formula  space group  system  method  remark  result  experimental value
YNbO4  P21  neutral O vacancy (next to 2 Nb, 3 O and 2 Y), 24-atom cell, from the pure elements  MACE-MPA-0+D3(BJ) (machine-learned potential)  -  ΔEf 5.24 eV  -
AlSi5Ge6  P3m1  close pair  PET-OMAD-S (machine-learned potential)  -  energy of the pair relative to the two isolated defects 0.584 eV  -
Al4P2S3  -  (11-20)-oriented film, about 8 Å thick (on the ordered crystal's own axes), with Te for the outermost S  RPBE  -  N(E) within ~0.2 eV of EF 0.414 states/eV per atom  -
Ti2FeCo  P4/mmm  -  LDA  -  N(E) within ~0.4 eV of EF 0.932 states/eV per atom; highest spin magnetic moment among all atomic sites 0.065 Bohr magnetons  -
cubic perovskite RbCdF3  -  neutral F vacancy defect (Vac_F), 40-atom cell  GGA-PBEsol  doubtful  M_tot per cell 0.000 Bohr magnetons; highest spin magnetic moment among all atomic sites 0.000 Bohr magnetons  -
ordered In0.5Ga0.5As  P3m1, trigonal  (11-20) surface plane, 8.4 Å film  LDA  -  ionisation energy 5.21 eV  -
Pb5Se4Te  C2/m  (100) surface, 18.9 Å film  GGA-PBEsol  -  CBM depth below vacuum 4.04 eV  -
GaAlNP  Pmm2  Sn substituting for Ga, 1 in 8  LDA  -  N(E) within ~0.4 eV of EF 0.070 states/eV per atom  -
ordered InSe0.5S0.5  P3m1, trigonal  neutral In vacancy defect (Vac_In) (site 3 of 4), 32-atom cell, from the pure elements  LDA  doubtful: it includes the strain energy of another functional's geometry  ΔEf 2.81 eV  -
Ta2O5  -  (010)-oriented film, about 13 Å thick, with Se for the outermost O  GGA-PBE  -  N(E) within ~0.2 eV of EF 0.390 states/eV per atom  -
In3Te4  R-3m, rhombohedral  -  PBE+D3(BJ)  -  average volume per atom 30.1 Å^3/atom  -
ZrNbCN  R3m, rhombohedral  (11-20) surface plane, 4.8 Å film  MACE-MPA-0 (machine-learned potential)  -  surface energy γ 2.70 J m⁻²  -
ordered Ga0.5Al0.5As  Pmn21, orthorhombic  (110) surface plane, 10.8 Å film  PBE+SOC  -  calculated E_gap 0.95 eV  -
dhcp Al  P63/mmc, hexagonal  (0001) surface plane, 16.4 Å film  EAM (force field)  -  surface energy γ 0.85 J m⁻²  Al (Fm-3m): mean surface energy 0.98 J/m² (solid-vapor surface)
Zn2AsBr  R3m, rhombohedral  (11-20) surface plane, 4.0 Å film  HSE  -  ionisation energy 6.19 eV  -
BiSbSTe2  R3m, rhombohedral  2D sheet, 2 layers  PBEsol+D3  doubtful  ionisation energy 5.94 eV  -
Hf2SSeTe2  P3m1, trigonal  P at the S position (P_S), 1 in 4  PBE+D3(BJ)  -  substitutional energy 1.80 eV  -
ZnSnCTe  R3m, rhombohedral  (11-20) surface plane, 5.6 Å film  GGA-PBEsol  -  N(E) within ~0.2 eV of EF 0.239 states/eV per atom  -
ordered GaTe0.5Se0.5  P3m1, trigonal  -  PBE+D3  -  calculated E_gap 0.37 eV  GaTe0.5Se0.5 (alloy, monoclinic, C2/m): band gap 1.8 eV (nanostructure, photoluminescence)
ordered SnS1.75Se0.25  Pm, monoclinic  N at the S position (N_S) (site 7 of 7), 1 in 14  PBE+D3(BJ)  doubtful  M_tot per cell 0.999 Bohr magnetons  -
CrVO4-III  -  Mo at the vanadium position (Mo_V), 25% Mo  PBEsol+U  -  M_tot per cell 13 Bohr magnetons; highest spin magnetic moment among all atomic sites 3.034 Bohr magnetons  -
GeBi2Sb2Te7  P3m1, trigonal  neutral Sb vacancy defect (Vac_Sb) (site 1 of 2), 36-atom cell, from the pure elements  rev-vdW-DF2  -  ΔEf 2.07 eV  -
Te  -  (001)-oriented film, about 10 Å thick  PBE+SOC  -  vacuum work function 4.41 eV  -
MgCd4SSe4  Imm2, orthorhombic  -  PBE+D4  doubtful: it includes the strain energy of another functional's geometry  heat of formation -0.72 eV/atom  -